Computed values

AgBiMo2O8 (C2/m) by r²SCAN+rVV10 → formation energy per atom -1.78 eV atom⁻¹
La2Cu5Ga3 (P4mm), (103) surface by DFT-r2SCAN → surface formation energy 1.07 J/m2
GeS2 (germanium disulfide) (P2_1/c) by DFT-HSE06 → calculated direct band gap 3.45 eV
La3CuO6 (P2/m) by r²SCAN+U → net magnetization 0.00 μB per atom
Ti4SiBi2 (I4/mcm), (110) surface by RPBE → Ead of H using RPBE -0.94 eV
LaNbO4 (lanthanum niobate) (Cmc2_1) by DFT-r2SCAN → average volume per atom 13.7 Å³ per atom [experimental value: LaNbO4 (C2/c): volume 13.95 Å³/atom (diffraction)]
MgSnSb2 (I-42d) by DFT-HSE06 → calculated direct band gap 0.98 eV, calculated electronic band gap Eg with SOC included 0.77 eV, density 4.63 g/cm3, energy above the convex hull of competing phases 4 meV/atom
Sc3CoC4 (Immm) by r²SCAN+rVV10 → modulus of elasticity in tension 324 GPa
AgMg2AlTe4 (I-42m) by DFT-r2SCAN → net magnetization 0.00 μB per atom
W5Si3 (I4/mcm), (211) surface by r²SCAN+rVV10 → surface formation energy 2.78 J/m2
Ti2Zn3Al3 (Pmmm) by r²SCAN+rVV10 → formation energy per atom -0.40 eV atom⁻¹
CaGeO3 (P21/c) by DD-r²SCANH with spin-orbit coupling → calculated bandgap energy 6.91 eV
Ruddlesden–Popper NaNdTiO4 (P4/nmm), (001) face by the study of adsorption in HSE06 (starting from r²SCAN's structures) → OH adsorption energy (HSE06) 2.40 eV
YAg4Al2 (I4/mmm) by DFT-r2SCAN → shear modulus G 37 GPa, modulus of elasticity in tension 98 GPa
KPd4Se2 (Cmmm) by DFT-r2SCAN → B0 49 GPa
Dy2Rh3Si (R-3m) by DFT-r2SCAN (remark: 4f moments left out) → net magnetization 0.00 μB per atom